Computed values

When HfSnS4 (space group P-3m1) is calculated with r²SCAN+rVV10, the modulus of rigidity (Hill average) is 25.32 GPa, the E_VRH is 62.21 GPa, the single-crystal elastic constant C11 is 147.1 GPa, the single-crystal elastic constant C12 is 33.62 GPa and the single-crystal elastic constant C13 is 9.94 GPa.
When SnCoRu2 (space group Pm-3m, #221) is calculated with SevenNet-l3i5 (machine-learned potential), the modulus of rigidity (Hill average) is 29.68 GPa, the E_VRH is 84.98 GPa, the maximum phonon frequency at Γ (simulation cell) is 216.6 cm^-1, the relative energy vs. Fm-3m ordering is 28.47 meV atom⁻¹, the Poisson's ratio from the Hill-averaged bulk and shear moduli is 0.431 and the longitudinal sound velocity v_l (polycrystalline) is 4.777 km s⁻¹.
When trinickel silicide (space group Pm-3m, #221) (keeping the Ni3Ge lattice) is calculated with PET-OMat-S (machine-learned potential), the modulus of rigidity (Hill average) is 87.59 GPa, the E_VRH is 222.1 GPa, the single-crystal elastic constant C11 is 249.0 GPa, the single-crystal elastic constant C12 is 114.4 GPa, the single-crystal elastic constant C44 is 104.5 GPa and the Poisson's ratio from the Hill-averaged bulk and shear moduli is 0.268. In experiments on unstrained Ni3Si (Pm-3m), the Young's modulus is 139.3 GPa.
When IrCo2Si6 (space group P-3m1) is calculated with SevenNet-l3i5 (machine-learned potential), the modulus of rigidity (Hill average) is 19.46 GPa, the E_VRH is 56.16 GPa, the single-crystal elastic constant C11 is 191.0 GPa, the single-crystal elastic constant C12 is 140.6 GPa, the single-crystal elastic constant C13 is 148.4 GPa and the single-crystal elastic constant C33 is 237.8 GPa.
We ran MACE-MPA-0 (machine-learned potential) on Li3Hg (space group Pm-3m) (on the lattice of Ag3Hg) and found that its modulus of rigidity (Hill average) is 10.34 GPa, its E_VRH is 26.21 GPa, its single-crystal elastic constant C11 is 25.03 GPa, its single-crystal elastic constant C12 is 15.64 GPa, its single-crystal elastic constant C44 is 17.40 GPa and its Poisson's ratio from the Hill-averaged bulk and shear moduli is 0.267.
When AlLuLa2O6 (space group R-3, #148) is calculated with SevenNet-l3i5 (machine-learned potential), the modulus of rigidity (Hill average) is 61.19 GPa, the E_VRH is 162.7 GPa, the single-crystal elastic constant C11 is 271.0 GPa, the single-crystal elastic constant C12 is 125.8 GPa, the single-crystal elastic constant C13 is 97.83 GPa and the single-crystal elastic constant C33 is 250.8 GPa.
When 2H ε-gallium selenide is calculated with PET-MAD-S 1.6+D3(BJ) (machine-learned potential), the modulus of rigidity (Hill average) is 19.49 GPa, the E_VRH is 48.71 GPa, the single-crystal elastic constant C11 is 100.1 GPa, the single-crystal elastic constant C12 is 27.00 GPa, the single-crystal elastic constant C13 is 10.36 GPa and the single-crystal elastic constant C33 is 36.68 GPa. As measured, it has a C11 of 105 GPa (ε, single crystal, Brillouin scattering), a C12 of 29 GPa (295 K, ultrasound), a C13 of 12 GPa (295 K, ultrasound) and a C33 of 34 GPa (295 K, ultrasound).
When AlScZnO4 (space group Imma, #74) (keeping the ZnGaAlO4 lattice) is calculated with MACE-MPA-0+D3(BJ) (machine-learned potential), the modulus of rigidity (Hill average) is 76.40 GPa, the E_VRH is 207.1 GPa, the Poisson's ratio from the Hill-averaged bulk and shear moduli is 0.356, the longitudinal sound velocity v_l (polycrystalline) is 8.489 km s⁻¹, the transverse sound velocity v_t of the polycrystalline aggregate is 4.019 km s⁻¹ and the elastic-constant Debye temperature T_D is 622.9 K.
We ran DFT-LDA on Al2PAs (space group Pmn2_1, #31) and found that its modulus of rigidity (Hill average) is 43.98 GPa and its E_VRH is 112.0 GPa.
When Ta3HfSi4 (space group Pm, #6) is calculated with PET-OMat-S (machine-learned potential), the modulus of rigidity (Hill average) is 93.28 GPa and the E_VRH is 240.4 GPa.
We ran GFN1-xTB (tight binding) on nickel monosilicide (space group P6_3/mmc, #194) (initial structure: NiAs type) and found that its modulus of rigidity (Hill average) is 23.18 GPa, its E_VRH is 64.05 GPa and its Poisson's ratio from the Hill-averaged bulk and shear moduli is 0.382. As measured, NiSi (Pnma) has a Young's modulus of 132 GPa (average in polycrystalline thin film).
When Sc3LuO6 (space group R3, #146) is calculated with MACE-MPA-0 (machine-learned potential), the modulus of rigidity (Hill average) is 82.17 GPa, the E_VRH is 211.2 GPa, the single-crystal elastic constant C11 is 296.6 GPa, the single-crystal elastic constant C12 is 135.9 GPa, the single-crystal elastic constant C13 is 97.69 GPa and the single-crystal elastic constant C33 is 235.6 GPa.
We ran PET-OMat-S (machine-learned potential) on ErSbO4 (space group I-4m2, #119) and found that its modulus of rigidity (Hill average) is 49.73 GPa, its E_VRH is 133.5 GPa, its single-crystal elastic constant C11 is 274.5 GPa, its single-crystal elastic constant C12 is 53.39 GPa, its single-crystal elastic constant C13 is 98.48 GPa and its single-crystal elastic constant C33 is 220.1 GPa.
When AlIn2Sb3 (space group P3m1, #156) is calculated with GGA-PBEsol, the modulus of rigidity (Hill average) is 22.95 GPa, the E_VRH is 59.06 GPa, the single-crystal elastic constant C11 is 80.68 GPa, the single-crystal elastic constant C12 is 31.44 GPa, the single-crystal elastic constant C13 is 26.20 GPa and the single-crystal elastic constant C33 is 86.68 GPa.
We ran EAM (force field) on FePd (space group P-6m2, #187) and found that its modulus of rigidity (Hill average) is 46.58 GPa, its E_VRH is 127.4 GPa, its single-crystal elastic constant C11 is 250.2 GPa, its single-crystal elastic constant C12 is 157.2 GPa, its single-crystal elastic constant C13 is 102.3 GPa and its single-crystal elastic constant C33 is 229.0 GPa.
We ran PET-OMat-S (machine-learned potential) on Ru3CoSi8 (space group R-3m, #166) and found that its modulus of rigidity (Hill average) is 37.29 GPa, its E_VRH is 104.1 GPa, its single-crystal elastic constant C11 is 197.9 GPa, its single-crystal elastic constant C12 is 132.7 GPa, its single-crystal elastic constant C13 is 152.7 GPa and its single-crystal elastic constant C33 is 234.9 GPa.
When PtCu3 (space group Pm-3m, #221) is calculated with PET-OMAD-S (machine-learned potential), the modulus of rigidity (Hill average) is 59.74 GPa, the E_VRH is 161.8 GPa, the single-crystal elastic constant C11 is 226.7 GPa, the single-crystal elastic constant C12 is 163.5 GPa, the single-crystal elastic constant C44 is 91.40 GPa and the Poisson's ratio from the Hill-averaged bulk and shear moduli is 0.354.
When wurtzite HgTe (space group P63mc) (started as wurtzite) is calculated with optB88-vdW, the modulus of rigidity (Hill average) is 9.65 GPa, the E_VRH is 26.99 GPa, the single-crystal elastic constant C33 is 72.35 GPa, the single-crystal elastic constant C44 is 8.28 GPa, the transverse sound velocity v_t of the polycrystalline aggregate is 1.138 km s⁻¹ and the elastic-constant Debye temperature T_D is 115.5 K. Experiment gives HgTe (F-43m) a shear modulus of 14.7 GPa, a Young's modulus of 39.4 GPa (290 K, Hill average from single-crystal stiffnesses) and a Debye temperature of 141.5 K.
We ran PET-OMat-S (machine-learned potential) on In2Au (space group P-3m1, #164) (remark: doubtful: it relaxed to a cell whose proportions differ from the given one's by over 8%) and found that its modulus of rigidity (Hill average) is 6.93 GPa, its E_VRH is 19.62 GPa, its single-crystal elastic constant C11 is 43.66 GPa, its single-crystal elastic constant C12 is 34.43 GPa, its single-crystal elastic constant C13 is 28.34 GPa and its single-crystal elastic constant C33 is 96.48 GPa.
We ran PET-OMat-S (machine-learned potential) on BiInRh2La (space group I4mm, #107) and found that its modulus of rigidity (Hill average) is 17.42 GPa, its E_VRH is 48.69 GPa, its single-crystal elastic constant C11 is 89.66 GPa, its single-crystal elastic constant C12 is 72.17 GPa, its single-crystal elastic constant C13 is 69.57 GPa and its single-crystal elastic constant C33 is 118.0 GPa.
When zinc-blende SiGe is calculated with GFN1-xTB (tight binding), the modulus of rigidity (Hill average) is 39.11 GPa, the E_VRH is 100.2 GPa and the ΔE (vs. Cm phase) is 1.63 meV atom⁻¹.
We ran GGA-PBEsol on Hg3S2Se (space group I-4m2) (remark: doubtful) and found that its modulus of rigidity (Hill average) is 14.30 GPa, its E_VRH is 39.59 GPa, its single-crystal elastic constant C11 is 83.15 GPa, its single-crystal elastic constant C12 is 36.47 GPa, its single-crystal elastic constant C13 is 51.54 GPa and its single-crystal elastic constant C33 is 66.88 GPa.
We ran SevenNet-l3i5 (machine-learned potential) on PtPd2TiSi4 (space group Pm) (remark: doubtful: it relaxed to a cell whose proportions differ from the given one's by over 8%) and found that its modulus of rigidity (Hill average) is 39.75 GPa, its E_VRH is 108.2 GPa, its Poisson's ratio from the Hill-averaged bulk and shear moduli is 0.361, its longitudinal sound velocity v_l (polycrystalline) is 4.889 km s⁻¹, its transverse sound velocity v_t of the polycrystalline aggregate is 2.280 km s⁻¹ and its elastic-constant Debye temperature T_D is 307.1 K.
When Mg2SnGeO6 (space group R3) is calculated with rigid-ion Morse (force field), the modulus of rigidity (Hill average) is 106.9 GPa, the E_VRH is 272.7 GPa, the single-crystal elastic constant C11 is 350.5 GPa, the single-crystal elastic constant C12 is 128.2 GPa, the single-crystal elastic constant C13 is 131.6 GPa and the single-crystal elastic constant C33 is 339.7 GPa.
We ran SevenNet-l3i5 (machine-learned potential) on NiPtNb2Si2 (space group P2_1/m, #11) and found that its modulus of rigidity (Hill average) is 68.33 GPa and its E_VRH is 184.3 GPa.
We ran MACE-MPA-0 (machine-learned potential) on LuRbAsI (space group R3m, #160) and found that its modulus of rigidity (Hill average) is 6.51 GPa, its E_VRH is 17.20 GPa, its single-crystal elastic constant C11 is 46.77 GPa, its single-crystal elastic constant C12 is 21.09 GPa, its single-crystal elastic constant C13 is 9.19 GPa and its single-crystal elastic constant C33 is 11.85 GPa.
We ran PET-OMat-S (machine-learned potential) on TaLi2SbO6 (space group P4/m, #83) and found that its modulus of rigidity (Hill average) is 97.99 GPa, its E_VRH is 241.7 GPa, its single-crystal elastic constant C11 is 244.0 GPa, its single-crystal elastic constant C12 is 120.9 GPa, its single-crystal elastic constant C13 is 50.81 GPa and its single-crystal elastic constant C33 is 443.5 GPa.
We ran PBE+D4 on wurtzite indium arsenide (remark: doubtful) and found that its modulus of rigidity (Hill average) is 22.12 GPa, its E_VRH is 58.40 GPa, its single-crystal elastic constant C11 is 84.26 GPa, its single-crystal elastic constant C12 is 46.49 GPa, its single-crystal elastic constant C13 is 29.56 GPa and its single-crystal elastic constant C33 is 107.3 GPa. As measured, InAs (F-43m) has a shear modulus of 29.5 GPa (isotropic average of measured elastic constants) and a Young's modulus of 74 GPa.
We ran GFN1-xTB (tight binding) on Ga4InP5 (space group I-4, #82) and found that its modulus of rigidity (Hill average) is 36.93 GPa, its E_VRH is 94.60 GPa, its single-crystal elastic constant C11 is 113.4 GPa, its single-crystal elastic constant C12 is 46.51 GPa, its single-crystal elastic constant C13 is 55.39 GPa and its single-crystal elastic constant C33 is 106.3 GPa.
We ran r²SCAN on cubic CsSnBr3 (space group Pm-3m) and found that its modulus of rigidity (Hill average) is 9.90 GPa, its E_VRH is 25.85 GPa, its single-crystal elastic constant C11 is 50.57 GPa, its single-crystal elastic constant C12 is 7.87 GPa and its single-crystal elastic constant C44 is 5.58 GPa.
When Li8SnO6 (space group P63cm) is calculated with PET-MAD-S 1.6 (machine-learned potential), the modulus of rigidity (Hill average) is 43.23 GPa, the E_VRH is 109.0 GPa, the single-crystal elastic constant C11 is 130.6 GPa, the single-crystal elastic constant C12 is 56.99 GPa, the single-crystal elastic constant C13 is 44.92 GPa and the single-crystal elastic constant C33 is 129.2 GPa.
We ran PET-OMAD-S (machine-learned potential) on AlGaNP (space group P3m1, #156) and found that its modulus of rigidity (Hill average) is 51.78 GPa, its E_VRH is 134.6 GPa, its single-crystal elastic constant C11 is 169.5 GPa, its single-crystal elastic constant C12 is 73.86 GPa, its single-crystal elastic constant C13 is 72.24 GPa and its single-crystal elastic constant C33 is 244.9 GPa.